Simulation summary

Within DFT (PBE), WNbO$_4$ in Cmmm (remark: doubtful: it includes the strain energy of another functional's geometry) is found to have a heat of formation of -2.21 eV/atom.

Within r2SCAN+rVV10, In$_2$AlP$_3$ in P3m1 (remark: doubtful: it includes the strain energy of another functional's geometry) is found to have a heat of formation of -0.45 eV/atom.

Ag$_2$CuSn in Pmn2$_1$ was studied in PET-OMAD-S (machine-learned potential), where its heat of formation equals 0.01 eV/atom.

Mo2WN3 in Cmc21 was studied in MACE-MPA-0 (machine-learned potential), where its heat of formation equals -0.33 eV/atom.

Within PET-OMAD-S (machine-learned potential), Pb$_6$Zn$_2$S$_3$Se$_5$ in Pm is found to have a heat of formation of -0.52 eV/atom.

Within DFT (PBEsol), TaAsO in C2/m is found to have a heat of formation of -1.16 eV/atom.

CdMg$_3$F$_8$ in C2/m was studied in DFT-LDA (remark: doubtful: it includes the strain energy of another functional's geometry), where its heat of formation equals -3.37 eV/atom.

Within DFT (PBE), TiNbO$_4$ in P$\bar{4}$m2 is found to have a heat of formation of -2.67 eV/atom.

Na$_6$GeSe in P$\bar{6}$m2 was studied in DFT (PBE) (remark: doubtful: it includes the strain energy of another functional's geometry), where its heat of formation equals -0.37 eV/atom.

Sn2CO6 in C2 was studied in DFT (PBEsol), where its heat of formation equals -1.31 eV/atom.

InSe in I4/mcm was studied in MACE-MPA-0 (machine-learned potential), where its heat of formation equals -0.46 eV/atom. When InSe (phase not stated) is measured, the formation enthalpy is -118 kJ/mol (powder, 298.15 K, uncertainty 13 kJ/mol, auxiliary data not documented, oxygen combustion calorimetry).

Within DFT (PBE), Co$_2$MnGe in Fm$\bar{3}$m is found to have a heat of formation of -0.23 eV/atom. Measurements on Co2MnGe (Fm-3m) find a formation enthalpy of -127 kJ/mol (give or take 0.031, at 298 K, by direct synthesis calorimetry).

Within DFT-LDA, Sn4S2TeSe in Pm (remark: doubtful: it includes the strain energy of another functional's geometry) is found to have a heat of formation of -0.37 eV/atom.

Ba2AsTaS6 in R-3 was studied in DFT (PBE), where its heat of formation equals -1.15 eV/atom.

Within rSCAN, Sn$_3$SiC$_4$ in Amm2 (Imm2 ordering) (remark: doubtful: it includes the strain energy of another functional's geometry) is found to have a heat of formation of 0.55 eV/atom.

Within optB88-vdW, HfSi$_2$N$_4$ in P2$_1$/m is found to have a heat of formation of -1.31 eV/atom.

LiNiGa$_4$ in I4/mcm was studied in DFT (PBE), where its heat of formation equals -0.24 eV/atom.

Within r2SCAN+rVV10, W2SeTe3 in Pm (remark: doubtful: it includes the strain energy of another functional's geometry) is found to have a heat of formation of -0.20 eV/atom.

Within DFT (PBE), SrCaTi$_2$O$_6$ in Amm2 is found to have a heat of formation of -3.14 eV/atom.

Co$_4$HfVSi$_4$ in Cmmm was studied in RPBE (remark: doubtful), where its heat of formation equals -0.50 eV/atom.

Within rev-vdW-DF2, NbW$_3$Te$_8$ in Pmm2 is found to have a heat of formation of -0.14 eV/atom.

Cd$_4$Pb$_2$S$_3$Se$_3$ in P3m1 was studied in DFT (PBEsol), where its heat of formation equals -0.47 eV/atom.

Within MACE-MPA-0 (machine-learned potential), HfTa in I41/amd (remark: doubtful: it relaxed to a cell whose proportions differ from the given one's by over 8%) is found to have a heat of formation of 0.14 eV/atom.

Within DFT (PBE), TiRuO$_3$ in R3c (remark: doubtful: it includes the strain energy of another functional's geometry) is found to have a heat of formation of -1.96 eV/atom.

NiSi in Fm$\bar{3}$m was studied in DFT-LDA, where its heat of formation equals -0.01 eV/atom. Experimentally, NiSi (Pnma) has a formation enthalpy of -89.6 kJ/mol (298 K).

Within DFT (PBEsol), Cs$_2$Pb$_2$Cl$_5$Br in Cmmm is found to have a heat of formation of -1.53 eV/atom.

Within rev-vdW-DF2, SnGe$_3$Se$_4$ in Cm is found to have a heat of formation of -0.30 eV/atom.

Within PET-MAD-S 1.6 (machine-learned potential), InVC$_2$ in R3m is found to have a heat of formation of 0.54 eV/atom.

NaTiO$_3$ in P4mm was studied in DFT (PBE), where its heat of formation equals -2.16 eV/atom.

Cu$_2$PbO$_2$ in C2/c was studied in revPBE (remark: doubtful: it includes the strain energy of another functional's geometry), where its heat of formation equals -0.62 eV/atom.

Within WC, Cu$_2$In$_2$Se$_3$S in C2 is found to have a heat of formation of -0.40 eV/atom.

Within DFT (r2SCAN), HfPt$_3$Si$_4$ in Pm is found to have a heat of formation of -0.58 eV/atom.